Simulation summary

Within PBEsol+D3(BJ), rhombohedral Pb2ZnCuO6 (R3, no. 146) is found to have a calculated E_gap of 0.00 eV.
A 2D slab of VSTe was studied in PBEsol, where its average nearest-neighbor distance equals 2.449 Å.
HfNb2V3N6 (P3m1) (+2% uniaxial strain along [11-20], other dimensions held) was studied in SevenNet-0 (machine-learned potential), where its strain energy equals -8.924 meV per atom and its σ (uniaxial, tension positive) equals 2.644 GPa.
Within PBEsol, tetragonal CdCa6Sr (P4/mmm, no. 123) ((001)-plane biaxial strain: +0.8%) is found to have a density of states within about 0.2 eV of the Fermi energy of 1.033 states/eV per atom, a strain energy of 0.121 meV per atom and a mean in-plane normal stress in the tension-positive convention of 0.119 GPa.
Within LDA, monoclinic PtIrMo4Nb2 (Pm, no. 6) (ε_[010] = -0.8%, uniaxial) is found to have a density of states within about 0.2 eV of the Fermi energy of 1.116 states/eV per atom, a strain energy of 1.366 meV per atom and a σ (uniaxial, tension positive) of -3.572 GPa.
Within PBEsol, tetragonal PtNa2H4 (I4/mmm, no. 139) ((100)-plane biaxial strain: -1.5%) (remark: doubtful) is found to have a harmonic mean of the directional hole effective masses of 1.951 m_0.
cubic CaTe2 (Pa-3, no. 205) was studied in PET-OMat-S+D3(BJ) (machine-learned potential), where its polycrystalline longitudinal elastic wave velocity v_l equals 3.162 km/s, its isotropic aggregate V_S equals 1.460 km/s and its Debye temperature from elastic constants equals 150.1 K.
Within PBE, SnSi3C2Ge2 (Cm) is found to have a density of states within about 0.2 eV of the Fermi energy of 0.087 states/eV per atom.
Within vdW-DF, orthorhombic ZrPbO3 (Amm2, no. 38) is found to have an electron effective mass m* of 0.37 m_0.
A 2D slab of Sb2TaNbS8 was studied in PBEsol, where its enthalpy of formation equals -0.64 eV atom⁻¹.
Within r2SCAN, rhombohedral NbSSe (R3m, no. 160) ((0001)-plane biaxial strain: +0.8%) is found to have a density of states within about 0.2 eV of the Fermi energy of 0.883 states/eV per atom and an average electron speed at the Fermi level of 2.304 10⁵ m/s.
tetragonal Al6ZnHg (P4/mmm, no. 123) (under biaxial strain of +2.4% in the (110) plane, other dimensions fixed) was studied in r2SCAN (remark: doubtful), where its strain energy equals 10.98 meV per atom.
Within PBE0@PBE, elpasolite Cs2LiYCl6 (Fm-3m) is found to have a calculated E_gap of 7.31 eV. Experimentally, Cs2LiYCl6 (Fm-3m) has a band gap of 7.5 eV (estimate from optical spectroscopy).
Within rev-vdW-DF2, rhombohedral WTe2 (R3m, no. 160) is found to have an arithmetic mean of the Voigt and Reuss shear moduli of 29.31 GPa, a Hill Young's modulus E_H of 70.64 GPa, an elastic tensor component C11 of 133.1 GPa, an elastic tensor component C12 of 26.63 GPa and an elastic tensor component C13 of 14.62 GPa. In the lab, WTe2 (Pmn21) shows a Young's modulus of 149.1 GPa (monolayer).
Co4HfZrSi4 (Cmmm) (-1.5% uniaxial strain along [010]) was studied in MACE-MPA-0 (machine-learned potential), where its strain energy equals 1.692 meV per atom and its σ (uniaxial, tension positive) equals -2.667 GPa.
Sn2GePb5 (Pmm2) was studied in PBEsol, where its density of states within about 0.2 eV of the Fermi energy equals 0.214 states/eV per atom.
tetragonal SnMg2SiN4 (I-4, no. 82) was studied in PBEsol+D3(BJ), where its electron effective mass m* equals 0.26 m_0.
Within SevenNet-0 (machine-learned potential), orthorhombic NiPtPdRu (Pmmm, no. 47) (remark: without LO-TO splitting) is found to have an ω_max(Γ) of 201 cm^-1.
Within GW (G0W0@PBE), rock-salt LiBr is found to have a calculated lowest direct bandgap of 7.442 eV. Measurements on it find a band gap of 7.9 eV.
orthorhombic Ni5Pt3CoFe3 (Pmmm, no. 47) was studied in revPBE, where its total magnetic moment per atom equals 1.26 Bohr magnetons per atom.
trigonal WTiN (P3m1, no. 156) (ε_[0001] = -3%, uniaxial) was studied in PET-OMAD-S (machine-learned potential), where its V/N equals 11.8 Å³/atom.
monoclinic Al2GaInN4 (Pm, no. 6) (ε_[100] = +1.5%, uniaxial) was studied in PBEsol, where its lowest Γ-point phonon frequency excluding acoustic modes (imaginary reported as negative) equals 115.9 cm^-1, its average high-frequency dielectric constant equals 5.709 and its polarization-averaged long-wavelength refractive index equals 2.389.
Within r2SCAN, tetragonal RuZrSr2O6 (I4/m, no. 87) ((001)-plane biaxial strain: -1.5%) is found to have an out-of-plane strain normal to (001) of 1.019 %.
rhombohedral Be2RbBO3F2 (R32, no. 155) was studied in HSE06@PBE, where its calculated E_gap equals 7.92 eV. Experiment gives it an optical gap of 8.18 eV (UV absorption edge).
tetragonal SnTiS4 (I-4m2, no. 119) (at a pressure of 3 GPa) was studied in PBE, where its calculated lowest direct bandgap equals 0.473 eV.
Within PBE, CuTe (F-43m) is found to have a V/N of 26.1 Å³/atom. As measured, CuTe (Pmmn) has a volume of 22.45 Å³/atom (diffraction).
InAlO3 (R3) (-1.5% biaxial strain in the (0001) plane) was studied in MACE-MPA-0 (machine-learned potential), where its strain energy equals 6.510 meV per atom and its mean in-plane normal stress in the tension-positive convention equals -6.119 GPa.
Within MACE-MPA-0 (machine-learned potential), rhombohedral Al3In2N2As3 (R3m, no. 160) (at a pressure of 2 GPa) is found to have a V/N of 19.5 Å³/atom.
Within PBEsol, trigonal Cr5P4I4 (P3m1, no. 156) ((0001)-plane biaxial strain: +1%) is found to have an out-of-plane strain normal to (0001) of -0.782 %.
Within GW (G0W0@PBE), trigonal GaCu2ScO4 (P-3m1, no. 164) (at a pressure of 6 GPa) is found to have a calculated lowest direct bandgap of 3.122 eV.
Within PET-MAD-S 1.6 (machine-learned potential), monoclinic GeSi2O6 (C2, no. 5) is found to have a V/N of 13.0 Å³/atom.
Within PBE+U, Gd3CuSi2 (Pnma) is found to have a V/N of 23.0 Å³/atom.